{"compound": "YSnGe", "space_group": "Cmcm, orthorhombic", "method": "r²SCAN", "calculated band-gap energy [eV]": 0.00}
{"compound": "CsTaWO6", "space_group": "Ima2, orthorhombic", "system": "nonmagnetic calculation", "method": "r²SCAN", "calculated band-gap energy [eV]": 3.54, "observed": "CsTaWO6 (alloy, Fd-3m): band gap 3.5 eV (diffuse reflectance)"}
{"compound": "Zr5HTe4", "space_group": "I4/m, tetragonal", "method": "optB86b-vdW", "calculated band-gap energy [eV]": 0.00}
{"compound": "HfSiS", "space_group": "P4/nmm, tetragonal", "method": "r2SCAN+rVV10", "calculated band-gap energy [eV]": 0.00, "observed": "band gap 0 eV (PbFCl-type tetragonal, metallic, no gap)"}
{"compound": "Ag4TeSeS6", "space_group": "Cm, monoclinic", "method": "r²SCAN", "calculated band-gap energy [eV]": 1.13}
{"compound": "GaTeCl", "space_group": "P3m1", "method": "HSE06+D3", "calculated band-gap energy [eV]": 2.71}
{"compound": "copper cobalt sulfide", "space_group": "Fd-3m, cubic", "method": "r²SCAN", "calculated band-gap energy [eV]": 0.00, "observed": "band gap 0 eV (a metal, no gap)"}
{"compound": "Te3O5F2", "space_group": "P21, monoclinic", "method": "HSE06", "calculated band-gap energy [eV]": 4.26}
{"compound": "Ba3N", "space_group": "P63/mcm, hexagonal", "method": "HSE06", "calculated band-gap energy [eV]": 0.00, "observed": "band gap 0 eV (metallic, no gap)"}
{"compound": "Sr2H3I", "space_group": "P-3m1, trigonal", "method": "DD-r2SCANH with spin-orbit coupling", "calculated band-gap energy [eV]": 3.97}
{"compound": "Lu(IO3)(OH)2", "space_group": "P1, triclinic", "method": "HSE06", "calculated band-gap energy [eV]": 4.79}
{"compound": "NaLiB12C2", "space_group": "Pm, monoclinic", "method": "r²SCAN", "calculated band-gap energy [eV]": 1.60}
{"compound": "Sr2Mg3Hg", "space_group": "R-3m, rhombohedral", "method": "r²SCAN", "calculated band-gap energy [eV]": 0.00}
{"compound": "K2Ag2SnSe4", "space_group": "C222, orthorhombic", "method": "r2SCAN+rVV10", "calculated band-gap energy [eV]": 0.89, "observed": "K2Ag2SnSe4 (monoclinic): band gap 1.8 eV (single crystal)"}
{"compound": "PdGeSb", "space_group": "P213", "method": "r²SCAN", "calculated band-gap energy [eV]": 0.00}
{"compound": "Dy3CuGeSe7", "space_group": "P63, hexagonal", "method": "HSE06", "remark": "4f levels left out", "calculated band-gap energy [eV]": 2.04}
{"compound": "Ca2IClF2", "space_group": "P4mm, tetragonal", "method": "DD-r2SCANH with spin-orbit coupling", "calculated band-gap energy [eV]": 6.43}
{"compound": "Li3PdH3", "space_group": "P4/mmm, tetragonal", "method": "PBEsol", "calculated band-gap energy [eV]": 0.00}
{"compound": "Tl2SnSb", "space_group": "P4/nmm, tetragonal", "method": "r²SCAN", "calculated band-gap energy [eV]": 0.00}
{"compound": "GaBH4", "space_group": "R3m, rhombohedral", "method": "r²SCAN", "calculated band-gap energy [eV]": 3.01}
{"compound": "NaLiF2", "space_group": "P3m1, trigonal", "method": "HSE06", "calculated band-gap energy [eV]": 8.56}
{"compound": "KAlSi", "space_group": "P63/mmc, hexagonal", "method": "HSE06", "calculated band-gap energy [eV]": 0.91}
{"compound": "lead(II) sulfate", "space_group": "I41/a, tetragonal", "method": "HSE06", "calculated band-gap energy [eV]": 5.42}
{"compound": "CuNbS2", "space_group": "P63mc, hexagonal", "method": "HSE06", "calculated band-gap energy [eV]": 0.28}
{"compound": "BaMg3S4", "space_group": "Pm, monoclinic", "method": "DD-RSH-CAM with spin-orbit coupling", "calculated band-gap energy [eV]": 4.17}
{"compound": "AgZnAuI4", "space_group": "I-4", "method": "HSE06", "calculated band-gap energy [eV]": 2.64}
{"compound": "Cs2ZrTe2S", "space_group": "Cmc21, orthorhombic", "method": "r2SCAN+rVV10", "calculated band-gap energy [eV]": 1.79}
{"compound": "IrSCl", "space_group": "Pmmn, orthorhombic", "method": "HSE06", "calculated band-gap energy [eV]": 1.21}
{"compound": "PbTiF6", "space_group": "F-43m, cubic", "method": "HSE06", "calculated band-gap energy [eV]": 6.42}
{"compound": "lithium hydride", "space_group": "P63/mmc, hexagonal", "method": "r²SCAN", "calculated band-gap energy [eV]": 2.33}
{"compound": "OsP4", "space_group": "C2/m", "method": "HSE06", "calculated band-gap energy [eV]": 0.00, "observed": "OsP4 (r, CdP4 type, P21/c): band gap 0.4 eV (powder, 300 to 500 K, thermal gap, twice the resistivity activation energy, resistivity vs temperature)"}
{"compound": "TiNiBe4", "space_group": "F-43m, cubic", "method": "r²SCAN", "calculated band-gap energy [eV]": 0.00}